Calculated properties

DFT (r2SCAN) predicts that MgPd4O8 (R-3m) (+3.6% shear strain between [11-20] and [1-100]) has a calculated band gap of 0.00 eV.
DFT (PBEsol) gives cubic zinc dioxide (ZnO2) (No. 225) a calculated band gap of 0.00 eV. Experimentally, ZnO2 (Pa-3) has a band gap of 4.6 eV (nanostructure, optical absorption).
vdW-DF gives monoclinic Al3As5BIn (No. 8) a calculated band gap of 0.92 eV.
HSE12s predicts that Ir3Ni3Cu (Cm) has a calculated band gap of 0.00 eV.
DFT (r2SCAN) gives CdBi2O6 (P-31m) a calculated band gap of 0.32 eV.
DFT (PBEsol) predicts that trigonal HgSe3TeZn3 (No. 156) has a calculated band gap of 0.00 eV.
HSE06+D3(BJ) gives monoclinic S4SnZr (No. 12) (in the unit cell of ZrTiS4) a calculated band gap of 0.82 eV.
r2SCAN+SOC gives Co2Al2Si (P-3m1) a calculated band gap of 0.00 eV.
hybrid DFT (HSE06) gives monoclinic Cs4NiO4 (No. 12) a calculated band gap of 1.45 eV.
HSE06@PBE predicts that monoclinic HfO5W (No. 12) (under uniaxial strain of +1% in the [001] direction, other dimensions fixed) has a calculated band gap of 3.78 eV.
hybrid DFT (HSE06) predicts that rhombohedral HfLa2O6Pb (No. 146) (in the unit cell of La2PbTiO6) has a calculated band gap of 4.29 eV.
r2SCAN+rVV10 gives monoclinic Al6NiTi (No. 5) (uniaxial strain ε = -2.4% along [100]) a calculated band gap of 0.00 eV.
M05-2X gives Cu3NbS4 (I-42m) (on the lattice of Cu3NbSe4) a calculated band gap of 4.16 eV.
r2SCANh predicts that Li2AgF3 (P-3m1) (at 1.5 GPa) has a calculated band gap of 3.52 eV.
DFT (PBEsol) predicts that hexagonal CdMgSe2 (No. 187) (remark: doubtful: the gap is so narrow that the bands may be crossed or inverted) has a calculated band gap of 0.13 eV.
rVV10 predicts that orthorhombic C6H2Cl2N2O (No. 19) has a calculated band gap of 1.89 eV.